Calculations on CdHgZn₂S₄ (space group P3m1) with GGA-PBE yield a c13 of 39.64 GPa, a c33 of 113.1 GPa, a c44 of 18.70 GPa, a Poisson's ratio (Voigt–Reuss–Hill average) of 0.335, a polycrystalline P-wave velocity of 4.138 km s⁻¹ and a S-wave velocity of the polycrystalline material of 2.063 km s⁻¹.
Calculations on Rh₂CoPtAl₄ (space group P4/mmm) with r2SCAN meta-GGA yield a density of states within about 0.2 eV of the Fermi energy of 0.342 states/eV per atom, a near-EF spin polarization of 34.22 % and a max. atomic spin moment ms of 0.943 μB.
Calculations on TiTa₈AlC₆ (space group P6̄m2) ([112̄0] axis strained by -3%, remaining dimensions unchanged) with GGA-PBE yield a longest Ti–neighbour distance in the first coordination sphere of 3.105 Å.
With GGA-PBE, we obtain for LaNbInC (space group P63mc) a theoretical band gap of 0.0 eV.
Calculations on beta-cesium lead iodide (constrained to the CsSnI₃ lattice) with LAK yield a hole eff. mass (directional harmonic avg.) of 0.217 m₀.
Calculations on Zn₂SiGeN₄ (space group Pc) with GGA-PBEsol yield a unit-cell edge length a of 5.110 Å, a b-axis length of 5.342 Å, a unit-cell parameter c of 8.121 Å, a mass per unit volume of 5.532 g/cm3, a mean nearest-neighbour (NN) spacing of 1.832 Å and an interaxial angle β in the conventional cell of 128.9 deg.
With MACE-MPA-0 (machine-learned potential), we obtain for TaNbN₂ (space group Amm2) (-0.5% strain applied along the [100] axis) an energy relative to the unstrained structure of 0.357 meV/atom and a tension-positive uniaxial stress of -2.100 GPa.
Calculations on 2H-tungsten diselenide (biaxially strained by -1.5% in the (0001) plane) with GFN1-xTB (tight binding) yield a lowest zone-center optical phonon frequency (negative if imaginary) of 24.89 1/cm.
With GGA-PBE, we obtain for 1T-nickel ditelluride (space group P3̄m1) ([0001] axis strained by -3%, remaining dimensions unchanged) a theoretical band gap of 0.0 eV. When unstrained NiTe2 (P-3m1) is measured, the band gap is 0 eV (a metal, no gap).
With r2SCAN meta-GGA, we obtain for CdZnO2 (space group Cm) a shortest center-to-vertex distance in the O coordination polyhedron of 1.959 Å and a longest O–neighbour distance in the first coordination sphere of 2.241 Å.
Calculations on 2H β-gallium selenide (biaxially strained by +2.4% in the (0001) plane) with r2SCAN meta-GGA yield a hole eff. mass (directional harmonic avg.) of 0.200 m₀. Measurements on unstrained GaSe (hexagonal, P63/mmc) find a hole mass of 0.8 m_e (in the basal plane).
Calculations on germanium carbide (space group P6₃mc) (constrained to the SiC lattice) with PBE0@PBE yield a theoretical band gap of 3.8 eV.